Compound, Symmetry, Case, expt., Functional, Remark, Result
Mo2 S1 Se2 Te1, -, atomically thin sheet, -, HSE06@PBE, -, electron affinity χ 3.48 eV
gamma-copper(I) bromide, "F-43m, cubic", -, band gap = 2.94 eV (298 K), LAK, -, theoretical largest gap near EF 1.175 eV; theoretical HOMO-LUMO gap 1.175 eV
fergusonite yttrium niobate (010) surface, -, 16.4 Å thick film, -, GGA-PBEsol, -, surface energy per unit area 1.30 J/m^2
trigonal titanium disulfide, "P-3m1, trigonal", "atomically thin sheet, 2-layer", -, RPBE, doubtful, N(E) within ~0.2 eV of EF 0.135 states/eV per atom
orthorhombic V2HfTa2C5 (vanadium hafnium tantalum carbide), "Imm2, orthorhombic", "(010) facet, 6.6 Å thick film", -, GGA-PBEsol, -, N(E) within ~0.2 eV of EF 0.418 states/eV per atom
ThOS, P4/nmm, "(100) surface, 5.9 Å film", "bulk ThOS (P4/nmm): band gap = 2.22 eV (single crystal, single-crystal optical absorption)", HSE, -, theoretical band gap Eg 3.51 eV
monoclinic GaAl3O6 (gallium aluminum oxide), "Cm, monoclinic", "N-on-O substitution (N_O) (site 1 of 6), 1/18 substitution", -, r2SCAN+D3(BJ), -, total magnetization of the cell 1 Bohr magnetons; maximum local spin moment 0.610 Bohr magnetons
orthorhombic Ge1 O4 Sn1 (100) surface, "Cmmm, orthorhombic", 12.9 Å thick film, -, GGA-PBEsol, -, surface energy per unit area 1.15 J/m^2
cubic C1 Ge7, "P-43m, cubic", -, -, GGA-PBE, -, enthalpy of formation 0.30 eV/atom
Bi2 O1 Se2, -, atomically thin sheet, -, PW91, -, electron affinity χ 4.36 eV
face-centered cubic rhodium metal (311) surface, -, 17.1 Å thick film, -, PW91, doubtful: it includes the strain energy of another functional's geometry, surface energy per unit area 2.42 J/m^2
β-InSe, P63/mmc, "sheet, 3 layers", -, PBE+D3(BJ), -, cleaving energy 0.29 J/m^2
tetragonal Fe-Co-Pt-Ni compound FeCoPtNi (110) surface, "P4mm, tetragonal", 3.7 Å thick film, -, r²SCAN, -, N(E) within ~0.2 eV of EF 0.835 states/eV per atom; spin polarisation of the electronic states near the Fermi level -66.81 %; maximum local spin moment 3.195 Bohr magnetons
B6As, R-3m, "Si substituting for As, 1 in 4", -, r²SCAN, doubtful: it includes the strain energy of another functional's geometry, ΔE_sub 1.79 eV
tetragonal zirconium monosulfide (001) surface, "P4/nmm, tetragonal", 21.4 Å thick film, -, LDA, -, surface energy per unit area 0.52 J/m^2
zinc-blende cadmium telluride (110) surface, -, 4.6 Å thick film, -, GGA-PBEsol, -, average nearest-neighbor distance 2.731 angstrom; distance between the top and bottom atomic planes of the slab 2.808 angstrom; minimum nearest-neighbour distance 2.731 angstrom